CuFe2Ru9 (space group P4/mmm, No. 123); v2-sregTM; net spin moment: 0.1 μ_B/atom
FeSeO4 (space group Cmcm); r2SCAN+rVV10 (remark: not the ground state); net spin moment: 0.7 μ_B/atom
GeH4 (space group I-43m), at 1 GPa; rVV10; calculated smallest direct gap: 5.955 eV
HfSnS2Se2 (space group Cm); rVV10; atomic volume: 25 Å³ per atom
Br2CuFeI2 (space group P1, No. 1), +1% biaxial strain in the (001) plane; HSE03; net spin moment: 0.0 μ_B/atom
Ta2Ag (space group Fmmm); vdW-DF-cx; atomic volume: 17 Å³ per atom
AsBr5Sr4 (space group C2/m, No. 12); hybrid DFT (HSE06); calculated band-gap energy: 2.7 eV
SZr (space group P-62m, No. 189); hybrid DFT (HSE06); calculated band-gap energy: 0.0 eV; vs experiment: SZr (NaCl type, Fm-3m): band gap = 0 eV (a metal, no gap)
Mo15Ta (space group Pm-3m, No. 221); hybrid DFT (HSE06) (remark: doubtful); elastic stiffness constant C44: 117.6 GPa
MnPd (space group P4/mmm, No. 123), +1.5% uniaxial strain along [001], other dimensions held; optB86b-vdW; calculated band-gap energy: 0.0 eV
Mo2Te6W (space group C2/m, No. 12), -1.2% biaxial strain in the (001) plane; r2SCAN+rVV10 (remark: doubtful: the average over energy may be far from the value at the Fermi level itself, and can even change the other way); near-Fermi-level density of states (DOS, window half-width ≈ 0.2 eV): 0.527 states/eV per atom
Al4Au4Se7Te (space group Pm, No. 6); DFT-PBEsol; harmonic mean of the directional hole effective masses: 0.443 m₀
Ag2NiSn (space group P4/nmm, No. 129); vdW-DF-C09; near-Fermi-level density of states (DOS, window half-width ≈ 0.2 eV): 0.456 states/eV per atom
BiNiO3 (space group R3c, No. 161); DFT-PBEsol; calculated band-gap energy: 0.0 eV; vs experiment: BiNiO3 (triclinic distorted perovskite, P-1): band gap = 1.1 eV (powder, soft X-ray emission and absorption)
double perovskite GeLa2MgO6; WC; electron effective mass m*: 2.22 m₀
Mn3Mo5 (space group P4/mmm, No. 123); PET-OMat-S (machine-learned potential) (remark: without LO-TO splitting); highest optical phonon frequency at Γ: 229 cm^-1
HfNbS6Sn (space group P-31c, No. 163); r2SCAN+D3(BJ); calculated band-gap energy: 0.0 eV
GeIn4O4 (space group Cmc21, No. 36); DFT-PBEsol; electron effective mass m*: 0.11 m₀
C6Ti5V (space group C2/m, No. 12); MACE-MPA-0 (machine-learned potential); atomic volume: 10 Å³ per atom
AlCu2Pt (space group P4/mmm, No. 123); DFT (LDA); near-Fermi-level density of states (DOS, window half-width ≈ 0.2 eV): 0.400 states/eV per atom; mean Fermi speed: 6.453 10⁵ m/s
CaAuAs (space group P-62m); mBEEF; enthalpy of formation: -0.9 eV atom⁻¹
Al7Mo6 (space group R-3m, No. 166), -2% uniaxial strain along [0001]; r2SCAN+D3(BJ); near-Fermi-level density of states (DOS, window half-width ≈ 0.4 eV): 0.511 states/eV per atom; ΔE vs. the undeformed cell: 6.688 meV/atom; axial stress under uniaxial loading (tensile positive): -7.351 GPa
CCrGaMo (space group P-3m1, No. 164); DFT (r2SCAN); density: 7.919 g/cm3; average nearest-neighbor distance: 2.189 Å; a-axis lattice constant: 2.938 Å; c-axis length: 12.88 Å; Cr-site bond length averaged over the 3 nearest neighbours: 1.977 Å
Mg2Se4Sn (space group I-42m, No. 121); DFT-PBEsol; minimum optical phonon frequency ω_min at the Γ point (imaginary modes negative): 64.21 cm^-1; average ε_∞: 5.975; polarization-averaged long-wavelength refractive index: 2.444
Al3NiPd2Zr3 (space group P-62m, No. 189), +0.5% uniaxial strain along [11-20]; TASK; near-Fermi-level density of states (DOS, window half-width ≈ 0.2 eV): 0.317 states/eV per atom
C18H10Cl2N2O4 (space group P21/c, No. 14), at 2 GPa; rVV10; atomic volume: 9 Å³ per atom; vs experiment: C18H10Cl2N2O4 (P21/c) at ambient pressure: volume = 10.73 Å³/atom (300 K, diffraction)
K2O4U (space group I4/mmm, No. 139), +1% biaxial strain in the (100) plane; MACE-MPA-0 (machine-learned potential); atomic volume: 19 Å³ per atom; vs experiment: unstrained K2O4U (I4/mmm): volume = 17.62 Å³/atom (diffraction)
Y6In3O2 (space group I4/mmm); rMS-RPBEl; atomic volume: 25 Å³ per atom
Fe2IrRhZr4 (space group P4/mmm, No. 123); PET-OMat-S (machine-learned potential); minimum optical phonon frequency ω_min at the Γ point (imaginary modes negative): 102.8 cm^-1
Co2Cu5Al (space group R-3m); DFT-PBEsol; near-Fermi-level density of states (DOS, window half-width ≈ 0.2 eV): 0.631 states/eV per atom; spin polarisation near the Fermi level: -44.74 %; largest atomic spin magnetic moment: 1.573 μ_B
InNi2 (space group Pnma, No. 62), +1% uniaxial strain along [001]; DFT (r2SCAN); near-Fermi-level density of states (DOS, window half-width ≈ 0.4 eV): 0.748 states/eV per atom; ΔE vs. the undeformed cell: 0.574 meV/atom; axial stress under uniaxial loading (tensile positive): 1.510 GPa
HfNi2Si2 (space group I4/mmm, No. 139), -1.5% uniaxial strain along [100]; DFT (r2SCAN); atomic volume: 13 Å³ per atom